Calculated properties

AlB2-type VB2 (#191) by LDA → volume 8 Å³ per atom; vs observed: volume = 7.93 Å³/atom (295 K, diffraction)
cubic K (#229), at 1 GPa by r²SCAN → total EPC strength λ 0.060, electron mean free path at 300 K 101.7 nm; vs observed: K (Im-3m) at ambient pressure: electron–phonon coupling constant = 0.11 (point-contact (transport-like) lambda, free-electron model, point-contact spectroscopy)
tetragonal Al1 Ti1 (#141) by PBEsol → volume 16 Å³ per atom
tetragonal Ni2 Sc1 Si2 (#139) by WC → DOS near E_F (about ±0.2 eV) 0.702 states/eV per atom